Simulation summary

cadmium dolomite (CdMgC2O6), Ga dopant on a Mg site (GaMg), 1 in 4 / GGA-PBEsol (remark: doubtful: it includes the strain energy of another functional's geometry) / substitution energy E_sub 4.65 eV
Ni2SiGe(010) slab (space group Pmc21, #26), 17.3 Å film / GGA-PBE / mean NN distance 2.309 angstrom / film thickness (nucleus to nucleus) 15.83 angstrom / shortest interatomic distance 2.229 angstrom
PtPdSe2S2 (space group P-1, #2), two-dimensional (2D) nanosheet, 1 layer / HSE06@PBE / ionization energy 6.01 eV
Cu2Ni(110) slab (space group Fm-3m, #225), 7.5 Å film / EAM (force field) / surface energy σ 1.91 J/m^2
Ta5As4 (space group I4/m, #87) / GGA-PBEsol / volume per atom 18.0 Å³ per atom [experiment: volume = 18.29 Å³/atom (diffraction)]
PdSe2 (space group Pa-3, #205) / GGA-PBEsol / formation energy per atom -0.30 eV/atom
bcc V / GGA-PBE / electronic density of states near the Fermi level (within about 0.4 eV) 1.636 states/eV per atom / Drude plasma energy ħω_p averaged over directions 8.412 eV / direction-averaged resistivity scaling figure of merit (ρ_0λ) 3.370 10⁻¹⁶ Ω m² [experiment: plasma energy = 5.16 eV (Drude fit by eye to infrared optical constants)]
ScTaO4 (space group I-4m2), (100) surface, 3.9 Å film / r²SCAN / electron affinity χ 2.97 eV
Zn5CdS4Te2 (space group Cm, #8) / PBE0@PBE / theoretical electronic band gap 2.31 eV
Cu3Si(100) slab (space group I4/mmm, #139), 7.2 Å film / GGA-PBEsol / surface energy σ 1.63 J/m^2
SnCdO3 (space group R32, #155), neutral Sn vacancy (VSn), 30-atom cell, from the pure elements / PET-OMat-S+D3(BJ) (machine-learned potential) / formation energy E_f 10.59 eV
Mg2SeTe (space group Pmn21) / GGA-PBEsol / unit-cell edge length a 4.379 angstrom / b-axis length 7.635 angstrom / c lattice constant 7.061 angstrom / theoretical density 3.590 g cm⁻³ / mean NN distance 2.625 angstrom / average bond length from Se to its 4 closest atoms 2.597 angstrom
CaSnO3 (space group Pnma) / DFT-LDA / unit-cell edge length a 5.649 angstrom / b-axis length 7.819 angstrom / c lattice constant 5.455 angstrom / theoretical density 5.700 g cm⁻³ / mean NN distance 2.101 angstrom / average bond length from Sn to its 6 closest atoms 2.056 angstrom [experiment: a = 3.93 Å (perovskite, cubic or pseudocubic cell, on the paper's own axes), density = 5.572 g/cm³ (perovskite type, X-ray cell volume)]
MnNa2N2 (space group P-3m1, #164) / GGA-PBEsol / volume per atom 13.4 Å³ per atom
Zr2SSe2Te (space group Pm, #6), two-dimensional (2D) nanosheet, 2 layers / DFT-LDA (remark: doubtful) / electronic density of states near the Fermi level (within about 0.2 eV) 0.140 states/eV per atom
ZnMgO2 (space group P3m1, #156), neutral O vacancy (VO) (site 5 of 6), 36-atom cell, from the pure elements / GGA-PBEsol / formation energy E_f 5.43 eV